Within DFT (PBEsol), Si₆C₅Ge (Cm) (biaxial ε_∥ = -1.5%, (010) plane) is found to have a cell length a of 16.71 Å, a b lattice parameter of 3.168 Å, a c lattice constant of 5.210 Å, a ρ_calc of 3.627 g/cm³, a mean nearest-neighbour distance of 1.913 Å and a shortest Si–X distance (X in the first shell) of 1.837 Å.

TiMo3CN3 (P3m1) (-0.75% biaxial strain in the (11-20) plane) was studied in SevenNet-0 (machine-learned potential), where its volume per atom equals 10.2 A^3/atom.

bcc elemental barium was studied in r2SCAN meta-GGA, where its elastic modulus C44 equals 9.19 GPa, its Poisson's ratio (Voigt–Reuss–Hill average) equals 0.215, its longitudinal sound velocity v_l (polycrystalline) equals 2.177 km s⁻¹, its transverse acoustic velocity v_T in polycrystalline form equals 1.312 km s⁻¹ and its Debye characteristic temperature from elastic data equals 107.3 K. Experiment gives Ba (Im-3m) a C44 of 9.5 GPa (300 K, inelastic neutron scattering), a Poisson's ratio of 0.28 (A2, 298 K), a longitudinal speed of sound of 2080 m/s (295 K), a transverse speed of sound of 1160 m/s (295 K) and a Debye temperature of 110 K (low temperature).

Within vdW-DF, CdHgBr₄ (P4̄m2) (remark: without LO-TO splitting) is found to have a highest-frequency Γ mode without LO–TO splitting of 183 cm⁻¹.

HoMn₁₂B₆ (R3̄m) was studied in DFT (PBE), where its formation energy from the elements equals -0.27 eV/atom.

LaTaTe (P4/nmm) (P = 8 GPa) was studied in DFT (PBE), where its volumetric strain equals -11.35 %.

RbYOSe (Pmm2) was studied in r2SCAN meta-GGA, where its volume per atom equals 30.3 A^3/atom.

Within MACE-MPA-0 (machine-learned potential), SrCu₄As₂ (R3̄m) (biaxial ε_∥ = -1%, (0001) plane) is found to have an E_strain of 2.084 meV/atom and a mean in-plane stress σ_∥ (positive = tensile) of -1.962 GPa.

Within PET-OMat-S (machine-learned potential), PtCo3SiS2 (R-3m) (at 15 GPa) is found to have a volume per atom of 12.3 A^3/atom.

Sb4SeS5 (P21/m) was studied in r2SCAN meta-GGA, where its average electron effective mass equals 0.48 m_e.

Mo2Ag2Cu (I4mm) was studied in r2SCAN meta-GGA, where its formation energy from the elements equals 0.43 eV/atom.

GaBP₂ (R3m) (biaxial ε_∥ = -1.6%, (0001) plane) was studied in HSE06@PBE, where its calculated E_gap equals 0.95 eV.